Benchmark for oxyvanite (V3O5)

Volume. Calculations give 9.962 Å³/atom with DFT (PBEsol), 10.24 Å³/atom with r²SCAN+U, 10.1 Å³/atom with DFT (r2SCAN), 10.85 Å³/atom with PET-OMat-S (machine-learned potential) and 10.81 Å³/atom with CHGNet 0.3.0 (machine-learned potential). In the lab it is 10.17 Å³/atom (diffraction).